Calculated properties

compound  symmetry  case  theory  remark  net magnetic moment [μB/atom]  measured
Ni  Fm-3m, cubic  -  RPBE  -  0.64  saturation moment per atom 0.606 μB (fcc, 0 K)
RuCoNi  I4mm, tetragonal  -  SCAN  doubtful  0.92  -
Mn2PdZn  P4/mmm  -  vdW-DF-C09  -  0.00  -
RhNi  R-3m  -  DFT-LDA  -  0.09  -
Hf2CoPt3Si4  P-4m2, tetragonal  -  DFT (PBE)  -  0.06  -
Cu3Au-type MnZn3  -  at the lattice parameters of VZn3  PBE+SOC  -  0.65  -
infinite-layer SrFeO2  P4/mmm  spins alternating (110) planes  optB88-vdW  -  0.00  -
Li3Fe3TeO8  R-3m  +0.8% uniaxial strain along [0001]  r²SCAN+rVV10  -  0.87  -
CsMnI3  P63/mmc, hexagonal  +2% (0001) biaxial strain  HSE06 hybrid DFT  -  0.00  -
PrTiO2S  P4/mmm  -  DFT (PBE)  not the ground state  0.49  -
Ca2Cr2O5  Pbam, orthorhombic  -  r²SCAN+rVV10  not the ground state  0.67  -
Fe5Pt3Ni2  P2/m, monoclinic  -  r2SCAN meta-GGA  -  1.72  -
lithium niobate-type TiFeO3  -  +2.4% uniaxial strain parallel to [0001]  rVV10+U  -  0.00  -
MgMnZnN3  Cc, monoclinic  -  DFT (PBE)  -  0.33  -
Nb3CrCo2B  Fd-3m, cubic  -  DFT (PBE)  -  0.00  -
orthorhombic SrRuO3  -  -  DFT (PBE)  -  0.39  saturation moment per atom 0.28 μB (orthorhombic distorted perovskite (GdFeO3 type), high-field magnetization)
BaCaV2O6  P4/mmm  on the lattice of SrCaV2O6  DFT (PBEsol)  doubtful  0.07  -
L12 Pt3Mn  -  ↑↓↑↓ spin stacking of (001) planes  DFT (PBEsol)  -  0.00  Pt3Mn (Cu3Au type, Pm-3m): saturation moment per atom 1.03 μB (77 K)
TiBiFe2O6  R3, rhombohedral  -2.25% uniaxial strain parallel to [11-20]  DFT (PBE)  doubtful: the cells may differ in a second way, such as a distortion that only some of them made, so their differences needn't come from the stated change  0.04  -
TiAu2  I4/mmm, tetragonal  +1.6% (001) biaxial strain  DFT (PBEsol)  -  0.09  -
Co2Ir2NiCu3  P1  +1.6% biaxial strain in the (001) plane  AM05  -  0.55  -
SrMn4CrO7  Cmc21, orthorhombic  -  PBE+U  -  0.17  -
bcc Fe  -  -  DFT (PBEsol)  -  2.13  saturation moment per atom 2.2 μB (bulk)
TiVP2S6  -  2D sheet, both in-plane lattice constants changed by -0.8%  DFT (PBE)  doubtful  0.10  -
Sr7Ni2MnO12  C2, monoclinic  -  PBE+U  -  0.23  -
FeCoPtRh  Pmmm, orthorhombic  at the lattice parameters of FeCoPtNi  DFT-LDA  -  1.01  -
CaMn3Pt4O12  Immm, orthorhombic  -  PBE+U  -  0.25  -
BaSrFeBiO6  F-43m, cubic  -  WC  -  0.29  -
TiVP2  Imm2, orthorhombic  biaxially strained by +2.4% in the (010) plane, cell otherwise fixed  DFT (PBEsol)  doubtful: the smearing may have much effect on the result  0.00  -
Mn3PO7  R3m, rhombohedral  -  AM05  -  1.09  -
TiAl3O6  R3, rhombohedral  biaxially strained by +2.25% in the (0001) plane, cell otherwise fixed  DFT (PBEsol)  -  0.10  -
Sr3FeWO7  I4mm, tetragonal  -  DFT (PBE)  -  0.32  -